- CCl₂La₂ (space group P-3m1, trigonal): LDA calculated bandgap energy 0.41 eV
- Sc4Te3Se (space group Cmmm), Imma order with 42% unlike pairs: r2SCAN calculated bandgap energy 0.00 eV
- tungsten disilicide (space group Pnma, orthorhombic): MS0 calculated bandgap energy 0.00 eV; vs experiment: WSi2 (hexagonal, P6222): band gap = 0.4 eV (film, thermal gap from intrinsic region above 800 K, metastable phase, sheet resistivity vs temperature)
- NaSnPO5 (space group C2/c): HSE06 calculated bandgap energy 5.18 eV
- rubidium lead trichloride (space group R-3c, rhombohedral): HSE06 calculated bandgap energy 3.35 eV
- ordered BeS₀.₅Se₀.₅ (space group I-42d, tetragonal): HSE06 calculated bandgap energy 3.69 eV
- ordered Ba₀.₅Ca₀.₅AgAs (space group P-3m1, trigonal), -0.75% strain applied along the [11-20] axis: LDA calculated bandgap energy 0.00 eV
- GeC2N2Se2 (space group P-1): PBE0-1/3 calculated bandgap energy 3.94 eV
- Au₂V (space group Cmcm, orthorhombic), ε_biax = +1.2% in the (010) plane: PBEsol calculated bandgap energy 0.00 eV
- Al5InP2As4 (space group P3m1), +1% uniaxial strain along [1-100]: vdW-DF-C09 calculated bandgap energy 0.77 eV
- GaN₃Sc₂ (space group Cmcm, orthorhombic), biaxially strained by +3% in the (100) plane, cell otherwise fixed: r2SCAN calculated bandgap energy 1.51 eV
- BaBiFMg (space group P4/nmm, tetragonal): BLYP calculated bandgap energy 1.27 eV; vs experiment: band gap = 0.9 eV (LaOAgS-type (1111) tetragonal, powder, diffuse reflectance)